formula & symmetry & case & theory & remark & formation enthalpy [eV per atom] & measured \\
\hline
ordered In₁.₅Ga₀.₅SeS₂ & No. 1 & - & PBE & - & -0.5 & - \\
mohite (Cu₂SnS₃) & - & - & PET-OMat-S (machine-learned potential) & - & -0.3 & formation enthalpy = -264 kJ/mol (from its formation enthalpy from sulphides) \\
Cs2PbGeI6 & Fm-3m & - & PBE & doubtful: it includes the strain energy of another functional's geometry & -1.1 & - \\
NbMoSSe₃ & No. 156 & - & PBE+D3(BJ) & - & -0.8 & - \\
YInSi2O7 & C2 & - & revPBE & doubtful: it includes the strain energy of another functional's geometry & -2.5 & - \\
V12FeCoNi2 & Fm-3 & - & AM05 & - & -0.2 & - \\
ordered Al₀.₂₅Ga₀.₇₅N & No. 8 & - & LDA & doubtful: it includes the strain energy of another functional's geometry & -1.2 & - \\
Cu₂ZnSnSe₂S₂ & No. 1 & - & rev-vdW-DF2 & - & -0.4 & - \\
ordered Cs₂Sn₀.₅Ge₀.₅I₀.₅Cl₅.₅ & No. 8 & - & r2SCAN+D3(BJ)-ATM & - & -1.7 & - \\
La2Zr2O7 & Fd-3m & - & PBE & - & -3.5 & formation enthalpy = -4102 kJ/mol (powder, 298 K, high-temperature oxide melt drop solution calorimetry) \\
BN & No. 187 & 2D form, 1 layer & PET-MAD-S 1.6 (machine-learned potential) & doubtful: it includes the strain energy of another functional's geometry & -1.4 & - \\
In4Se3S & Pm & - & optB86b-vdW & doubtful: it includes the strain energy of another functional's geometry & -0.5 & - \\
Nb₅SbO₆ & No. 139 & - & PBEsol & - & -1.8 & - \\
Hf₃SSe₅ & No. 8 & - & PET-OMAD-S+D3(BJ) (machine-learned potential) & - & -1.4 & - \\
wurtzite ZnTe & - & - & LDA & doubtful: it includes the strain energy of another functional's geometry & -0.2 & ZnTe (F-43m): formation enthalpy = -28.1 kcal/mol (298 K) \\
ReSb4 & P-1 & - & MACE-MPA-0 (machine-learned potential) & - & 0.2 & - \\